Simulation summary

r2SCAN+D3(BJ) run on AgNCO (#11) finished: atomic volume = 14 Å³ per atom [experimental value: volume 14.89 Å³/atom (diffraction)]